| compound | symmetry | case | functional | calculated band gap [eV] | experimental value |
|---|---|---|---|---|---|
| HgTlInPbBr4 | Cm | - | DD-r2SCANH | 2.37 | - |
| GaInAsSb | P4mm | (110) surface, 10.8 Å film | PBEsol | 0.00 | - |
| β-InSe | P6$_3$/mmc | isolated sheet, 1 layer | LDA | 1.69 | InSe (P63/mmc): band gap 1.34 eV (as the energy of the lowest free exciton, at 17 K, by optical absorption, on a single crystal) |
| Pb5S3Te2 | R-3m | (010) surface, 6.5 Å film | HISS | 0.30 | - |
| GaMgNO | Pca2$_1$ | - | SOGGA | 2.04 | - |
| HgZn4STe4 | I-4 | - | r2SCANh | 1.92 | - |
| Sn$_2$Se$_3$ | Pnma | - | HSE03 | 0.71 | - |
| Na$_5$PO$_4$Te | P4/nmm | - | r²SCAN | 3.25 | - |